Simulation summary

crystal, symmetry, case, functional, remark, result, expt.
tetragonal Pt₅CuP, P4/mmm, "biaxially strained by +1.5% in the (001) plane, cell otherwise fixed", vdW-DF-C09, -, "density of states within about 0.2 eV of the Fermi level 0.810 states/eV per atom; energy relative to the unstrained cell 10.80 meV/atom; mean in-plane stress, positive in tension 7.138 GPa", -
orthorhombic HfSn₂, Cmcm, -, r2SCAN, doubtful, density of states within about 0.2 eV of the Fermi level 0.322 states/eV per atom, -
rhombohedral CoPd, R3̄m, at 12 GPa, PBEsol+SOC, -, "density of states within about 0.2 eV of the Fermi level 1.006 states/eV per atom; largest spin moment on one atom 1.835 μB; largest orbital moment on one atom, in size 0.092 μB", "CoPd (phase not stated) at ambient pressure: ordered moment = 2 μB (for Co, neutron diffraction)"
orthorhombic EuAu, Cmcm, -, PBEsol, "doubtful: the average over energy may be far from the value at the Fermi level itself, and can even change the other way", density of states within about 0.2 eV of the Fermi level 2.331 states/eV per atom, -
trigonal Mo₃Co₄Sn₂, P3̄m1, +3.38% shear deformation between [11̄00] and [0001], AM05, -, density of states within about 0.2 eV of the Fermi level 1.237 states/eV per atom; spin polarisation near the Fermi level -30.01 %; largest spin moment on one atom 1.332 μB, -
tetragonal Ba₂IrRhBi₂F₂, P4̄m2, -, r2SCAN, -, density of states within about 0.2 eV of the Fermi level 0.546 states/eV per atom, -
TiPt2Al, P4/mmm, -, rMS-RPBEl, -, density of states within about 0.2 eV of the Fermi level 0.630 states/eV per atom; mean Fermi velocity 3.857 10⁵ m/s, -
trigonal Ti₂TaV₃C₄, P3̄m1, at 4 GPa, PBEsol, -, density of states within about 0.2 eV of the Fermi level 0.535 states/eV per atom; spin polarisation near the Fermi level 4.44 %; largest spin moment on one atom 0.484 μB, -
orthorhombic ordered In₂SSe₀.₅Te₁.₅, Imm2, -, r2SCAN, -, density of states within about 0.2 eV of the Fermi level 0.296 states/eV per atom, -
tetragonal Mn₂B, I4/mcm, +1.5% (001) biaxial strain, PBEsol, -, "density of states within about 0.2 eV of the Fermi level 0.800 states/eV per atom; energy relative to the unstrained cell 7.030 meV/atom; mean in-plane stress, positive in tension 8.940 GPa", -
tetragonal V₇Cr, I4/mmm, -, r2SCAN, -, density of states within about 0.2 eV of the Fermi level 1.533 states/eV per atom, -
tetragonal MgLaIrGe₂, I4̄m2, -, r2SCAN, -, density of states within about 0.2 eV of the Fermi level 0.429 states/eV per atom, -
D019 Fe₃Ga, -, 120° magnetic order, LDA, -, density of states within about 0.2 eV of the Fermi level 1.914 states/eV per atom; largest spin moment on one atom 1.247 μB; energy relative to the parallel start 143.4 meV per Fe atom, Fe3Ga (Fm-3m): ordered moment = 2.5 μB (for Fe)
L12 Ni₃Al, -, under uniaxial strain of +0.8% in the [111] direction, vdW-DF2, -, "density of states within about 0.2 eV of the Fermi level 0.960 states/eV per atom; mean Fermi velocity 2.310 10⁵ m/s; spin polarisation near the Fermi level -44.72 %; largest spin moment on one atom 0.244 μB; energy relative to the unstrained cell 0.563 meV/atom; uniaxial stress, positive in tension 1.879 GPa", "unstrained Ni3Al (cubic Cu3Au type (L1_2), Pm-3m): ordered moment = 0.075 μB (for Ni, magnetisation)"
tetragonal Tl₂Sc₂Bi₂S, I4/mmm, -, r²SCAN+rVV10, -, density of states within about 0.2 eV of the Fermi level 0.184 states/eV per atom, -
monoclinic TiZrVTe₆, Cm, +1.6% (001) biaxial strain, HSE06, -, density of states within about 0.2 eV of the Fermi level 0.187 states/eV per atom; spin polarisation near the Fermi level 6.77 %; largest spin moment on one atom 1.985 μB, -
AuZn2, Immm, -, r2SCAN, -, density of states within about 0.2 eV of the Fermi level 0.248 states/eV per atom; mean Fermi velocity 12.58 10⁵ m/s, -
monoclinic ordered Hf₀.₅Ti₀.₅MoN, Pm, +4.5% shear deformation between [001] and [010], r2SCAN, -, density of states within about 0.2 eV of the Fermi level 0.433 states/eV per atom; energy relative to the unstrained cell 13.04 meV/atom; shear stress 7.261 GPa, -
tetragonal ordered IrPdSb₀.₅As₀.₅, P4mm, -, HSE06, -, density of states within about 0.2 eV of the Fermi level 0.117 states/eV per atom, -
hexagonal USb, P6₃/mmc, NiAs-type starting geometry, MS0, -, density of states within about 0.2 eV of the Fermi level 1.723 states/eV per atom; mean Fermi velocity 1.102 10⁵ m/s; spin polarisation near the Fermi level 79.42 %; largest spin moment on one atom 2.683 μB; energy relative to the rocksalt structure 32.54 meV/atom, "USb (NaCl type, Fm-3m): ordered moment = 2.8 μB (for U)"
rhombohedral CsMnF₆, R3̄m, -, LDA+U, "doubtful: the average over energy may be far from the value at the Fermi level itself, and can even change the other way", density of states within about 0.2 eV of the Fermi level 0.954 states/eV per atom, -
tetragonal Pd₈Ge, I4/mmm, -, PBEsol, -, density of states within about 0.2 eV of the Fermi level 1.124 states/eV per atom; shear modulus (Hill average) 42.94 GPa; Young's modulus (Hill average) 120.2 GPa; elastic constant C11 297.0 GPa; elastic constant C12 125.4 GPa; elastic constant C13 181.0 GPa, -
tetragonal Zr₅WZn₂, I4/mmm, -1% (110) biaxial strain, HSE06, -, density of states within about 0.2 eV of the Fermi level 0.878 states/eV per atom, -
tetragonal Sr₂CoPd₃Zn₄, P4̄m2, -, PBEsol, -, density of states within about 0.2 eV of the Fermi level 0.542 states/eV per atom; spin polarisation near the Fermi level -30.12 %; largest spin moment on one atom 0.520 μB, -